As measured, unstrained Au (Fm-3m) has a volume of 16.88 Å³/atom (293 K, diffraction). According to BLYP, fcc Au (ε_biax = +3% in the (110) plane) has a volume of 20.3 Å³ per atom. At the PET-OMAD-S (machine-learned potential) level, ZnAl2Se4 [I-4] (on the lattice of CdAl2Se4) shows a VRH shear modulus G of 24.03 GPa, an isotropic Young's modulus in the Voigt–Reuss–Hill (VRH) scheme of 57.22 GPa, an elastic stiffness coefficient c11 of 52.74 GPa, an elastic stiffness coefficient c12 of 17.13 GPa, an elastic stiffness coefficient c13 of 21.69 GPa and an elastic stiffness coefficient c33 of 51.03 GPa. According to DFT (LDA), ZrC2 [P6/mmm] (on the lattice of ZrB2) has a near-Fermi-level density of states (DOS, window half-width ≈ 0.2 eV) of 0.309 states/eV per atom and an average band velocity magnitude at E_F of 8.222 10⁵ m/s. At the r2SCAN+SOC level, Ba2N [R-3m] shows a near-Fermi-level density of states (DOS, window half-width ≈ 0.2 eV) of 0.514 states/eV per atom and an average band velocity magnitude at E_F of 3.159 10⁵ m/s. According to DFT-PBEsol, AlB2-type TiB2 (ε_biax = -1.5% in the (0001) plane) has a perpendicular strain ε_⊥ along the (0001) normal of 0.712 %. At the DFT-PBEsol level, rock-salt BP shows a near-Fermi-level density of states (DOS, window half-width ≈ 0.2 eV) of 0.381 states/eV per atom, an average band velocity magnitude at E_F of 10.92 10⁵ m/s and an energy relative to zinc blende of 988.0 meV per atom. According to DFT (LDA), beta-cristobalite SiO2 [I-42d, no. 122] (external pressure of 8 GPa) has a directional harmonic mean hole mass ⟨1/m_h*⟩⁻¹ of 4.565 m₀. At the WC level, Hf2ZrC2N [P-3m1, no. 164] shows a near-Fermi-level density of states (DOS, window half-width ≈ 0.2 eV) of 0.167 states/eV per atom. According to PET-OMat-S (machine-learned potential), TiMoC [P3m1, no. 156] has a formation enthalpy of -0.51 eV atom⁻¹. According to DFT-r2SCAN, ordered Na0.25Li1.75Se [P-43m, no. 215] has a formation enthalpy of -1.41 eV atom⁻¹. According to PET-OMat-S (machine-learned potential), ordered Sc0.5In0.5N [R3m, no. 160] has a formation enthalpy of -0.81 eV atom⁻¹. At the PET-OMat-S+D3(BJ) (machine-learned potential) level, NaNbS2 [P6_3/mmc, no. 194] (-0.5% axial strain in the [0001] direction) shows a κ_l,avg (300 K) of 14.13 W/m·K, an in-plane (⊥ c) lattice thermal conductivity at room temperature of 17.82 W/m·K, a κ_L,c(300 K) of 6.747 W/m·K and a directionally averaged lattice thermal conductivity at room temperature without isotope scattering of 14.20 W/m·K. When unstrained Mg2Si (antifluorite, Fm-3m) is measured, the smallest direct gap is 2.27 eV (E0 transition at k = 0, tentative assignment, electroreflectance). According to DFT-HSE06, antifluorite Mg2Si (uniaxial ε_[001] = +3%, ε_⊥ = 0) has a computed minimum vertical band gap of 2.354 eV. According to DFT-HSE06, KPbAs [P63/mmc] has a computed electronic band gap of 0.00 eV. In the lab, unstrained InN (wurtzite, P63mc) shows a bulk modulus of 144 GPa (X-ray diffraction). At the DFT-PBEsol level, w-InN (ε_biax = -0.8% in the (0001) plane) shows an incompressibility of 141 GPa. According to HSE06@PBE, Al3P2N [Cmc21] has a computed electronic band gap of 2.70 eV.